Computed values

Al$_4$P$_3$As (Amm2) / PET-OMat-S (machine-learned potential) / E$_{form}$: -0.59 eV/atom
magnesium cobalt oxide MgCo$_4$O$_5$ (R3m) / MACE-MPA-0 (machine-learned potential) / C$_{44}$: 38.64 GPa
Cu2InAlS4 (P-3m1) / SevenNet-l3i5 (machine-learned potential) (remark: without LO-TO splitting) / top zone-centre optical mode: 428 cm-1
cubic barium titanium oxide / r²SCAN / V/N: 12.9 Å3/atom; vs experiment: volume = 12.89 Å³/atom (diffraction)
indium bismuth selenide InBiSe (P3m1), (0001) biaxial strain, ε = +0.8% / PBE+D3(BJ) / average DOS within approximately ±0.4 eV of the Fermi level: 0.537 states/eV per atom
tungsten molybdenum sulfide WMo$_4$S$_{10}$ (Cm) / GLLB-SC (remark: doubtful) / electron effective mass: 0.61 m_e
In2ScBN4 (Cm) / LDA / electron effective mass: 0.19 m_e
chromium titanium niobium nitride CrTiNbN$_3$ (P3m1), (0001) biaxial strain, ε = -3% / PET-OMat-S (machine-learned potential) / strain-induced change in total energy: 18.42 meV/atom / ⟨σ$_∥$⟩ (tension positive): -10.29 GPa
rock-salt CrN (Fm-3m) / GGA-PBE (remark: not the ground state) / V/N: 8.9 Å3/atom; vs experiment: volume = 8.92 Å³/atom (diffraction)
WMoAl$_{10}$ intermetallic (P312), uniaxially strained by -1.5% along [11$\bar{2}$0], zero transverse strain / PET-OMAD-S (machine-learned potential) / strain-induced change in total energy: 2.686 meV/atom / σ$_{uniaxial}$ (tensile > 0): -3.923 GPa
Ga$_2$TeSe, ultrathin sheet, uniaxially strained by +2% along a shortest lattice vector / PET-OMat-S (machine-learned potential) (remark: without LO-TO splitting) / top zone-centre optical mode: 274 cm-1
Fe$_2$IrPd intermetallic (P4/mmm), biaxially strained by +1.6% in the (001) plane, cell otherwise fixed / r²SCAN (remark: doubtful: the average over energy may be far from the value at the Fermi level itself, and can even change the other way) / average DOS within approximately ±0.4 eV of the Fermi level: 0.570 states/eV per atom
HfSiC2 (P63mc) / GGA-PBE / reciprocal of the direction-averaged inverse hole effective mass: 0.417 m_e
boron nitride, ultrathin sheet / PBEsol+D3(BJ) / reciprocal of the direction-averaged inverse hole effective mass: 0.630 m_e
Zn$_3$S$_2$Se (P3m1), biaxially strained by +4.5% in the (0001) plane, cell otherwise fixed / GGA-PBE / theoretical E$_g$^dir: 1.091 eV
zirconium platinum sulfide ZrPtS$_4$ (P2/m) / r²SCAN (remark: doubtful: it includes the strain energy of another functional's geometry) / E$_{form}$: -1.02 eV/atom
SnSiSe4 (P2) / PBE+D3 / E$_{form}$: -0.25 eV/atom
alpha-cristobalite silicon dioxide (P4$_1$2$_1$2), +1.12% shear deformation between [110] and [001] / GGA-PBEsol / ⟨d$_{NN}$⟩: 1.620 Å / shortest Si–X distance (X in the first shell): 1.619 Å / longest center-to-vertex distance in the Si coordination polyhedron: 1.622 Å
hafnium zirconium nitride HfZrN$_2$ (P4/mmm) / BLYP / average DOS within approximately ±0.2 eV of the Fermi level: 0.334 states/eV per atom / Fermi-surface average of v$_F$: 9.553 10⁵ m/s
lutetium trifluoride (P$\bar{3}$m1), (0001) biaxial strain, ε = +2.4% / GGA-PBE / V/N: 14.4 Å3/atom
Tc2Al (I4/mmm), -0.75% uniaxial strain along [001] / GGA-PBEsol / average transverse strain: 0.270 %
Al$_3$P$_2$As (P3m1) / PET-OMat-S (machine-learned potential) (remark: without LO-TO splitting) / top zone-centre optical mode: 427 cm-1
tantalum tungsten vanadium carbide Ta$_2$W$_3$VC$_6$ (Cm) / PET-OMat-S (machine-learned potential) / wavenumber of the lowest-lying optical phonon at the Brillouin zone centre (negative if imaginary): 124.0 cm-1
Pb2TiSnO6 (Pmm2), +1.5% biaxial strain in the (001) plane / GGA-PBEsol / cell parameter a: 4.058 Å / unit-cell edge length b: 8.054 Å / cell length c: 4.079 Å / density: 8.432 g/cm³ / ⟨d$_{NN}$⟩: 2.055 Å / shortest Pb–X distance (X in the first shell): 2.498 Å
vanadium mononitride (P6$_3$/mmc), (0001) biaxial strain, ε = -1% / PET-OMat-S (machine-learned potential) / wavenumber of the lowest-lying optical phonon at the Brillouin zone centre (negative if imaginary): 269.8 cm-1
Hf$_4$S$_5$Te$_3$ (Cm) / PET-OMat-S (machine-learned potential) / E$_{form}$: -1.27 eV/atom
Re3Bi2S3 (P-62m) / GGA-PBE / average DOS within approximately ±0.2 eV of the Fermi level: 0.859 states/eV per atom
cubic monostrontium ruthenate (Pm$\bar{3}$m) / GGA-PBEsol / V/N: 11.9 Å3/atom; vs experiment: SrRuO3 (Pnma): volume = 12.08 Å³/atom (diffraction)
B11 TiAu (P4/nmm) / GGA-PBE / theoretical bandgap: 0.00 eV
sodium nickel chloride Na$_2$NiCl$_4$ (I4$_1$/amd), AFM, alternating (001) planes / r²SCAN / V/N: 22.9 Å3/atom
GaAl3O6 (R3), -0.75% biaxial strain in the (11-20) plane / PET-MAD-S 1.6 (machine-learned potential) / strain-induced change in total energy: 1.493 meV/atom / ⟨σ$_∥$⟩ (tension positive): -3.672 GPa
Sc4InGaN6 (C2/m) / GGA-PBE (remark: doubtful) / reciprocal of the direction-averaged inverse hole effective mass: 0.457 m_e